As measured, Na2O (Fm-3m) has a formation enthalpy of -415.9 kJ/mol (298 K). When Na2O (space group #62) is calculated with revPBE+D3, the formation energy is -1.31 eV/atom.
In experiments on HfS2 (P-3m1), the band gap is 1.7 eV. When HfS2 (space group #122) is calculated with GW (G0W0 from PBEsol), the computed band gap is 3.14 eV.
When ZrTi3O8 (space group #10) (biaxial ε_∥ = -3%, (010) plane) is calculated with WC, the computed smallest direct gap is 2.098 eV.
When Cs3Rb (space group Fm-3m) (+2% biaxial strain in the (111) plane) is calculated with DFT-PBEsol, the lattice constant a is 11.89 Å, the density is 1.915 g/cm³, the mean distance to the nearest neighbour is 5.051 Å, the shortest distance from Cs to its first shell of neighbours is 5.047 Å, the longest distance from Cs to its first shell of neighbours is 5.181 Å and the strain normal to the (111) plane is -0.711 %.
We ran HSE06@PBE on SnGe4SeTe4 (space group #8) (biaxial ε_∥ = +1%, (010) plane) and found that its computed smallest direct gap is 0.751 eV.
When rhombohedral perovskite LaGaO3 (same cell size and shape as GdGaO3) is calculated with DFT-PBE (remark: without LO-TO splitting), the highest zone-center phonon is 708 cm-1.
Measurements on Cu (Fm-3m) find a shear modulus of 45 GPa (fcc), a Young's modulus of 130 GPa (fcc, 298 K), a C44 of 75.4 GPa (cubic, single crystal, 298 K) and a transverse speed of sound of 2325 m/s (298 K, annealed). When Cu (space group #225) is calculated with DFT-PBE, the density of states within about 0.2 eV of the Fermi level is 0.304 states/eV per atom, the mean Fermi velocity is 10.91 10⁵ m/s, the shear modulus (Hill average) is 50.25 GPa, the Young's modulus (Hill average) is 134.5 GPa, the elastic constant C44 is 77.73 GPa and the transverse speed of sound in a polycrystal is 2.390 km/s.
When Ga2PAs (space group #46) is calculated with DFT (LDA), the volume is 20.7 Å³/atom.
When Ta4MoC5 (space group R-3m) (+0.75% biaxial strain in the (10-10) plane) is calculated with CHGNet 0.3.0 (machine-learned potential), the volume is 11.2 Å³/atom.
We ran PET-OMAD-S (machine-learned potential) on SrAl2SnO6 (space group #155) (external pressure of 12 GPa) and found that its volume is 9.8 Å³/atom.
When SnCdO2 (space group #6) is calculated with DFT-PBE, the computed band gap is 0.18 eV.
We ran Stillinger-Weber (force field) on an ultrathin sheet of MoSSe (+2.4% uniaxial strain along the shortest lattice vector) and found that its lowest optical phonon at the zone centre (negative if imaginary) is 200.6 cm⁻¹.
We ran MACE-MPA-0 (machine-learned potential) on LiSiNO (space group Pca21) and found that its formation energy is -1.96 eV/atom.
When CaGa2As2 (space group #166) (uniaxial strain ε = -1% along [11-20]) is calculated with DFT-PBE (remark: without LO-TO splitting), the highest zone-center phonon is 264 cm-1.
We ran DFT-r2SCAN on MgIn2HfO6 (space group #164) (+2.25% strain along [11-20], no Poisson relaxation) and found that its energy relative to the unstrained cell is 4.142 meV/atom and its uniaxial stress, positive in tension is 4.541 GPa.
We ran GFN1-xTB (tight binding) on WZrSe4 (space group P-6m2) and found that its bulk modulus is 50 GPa.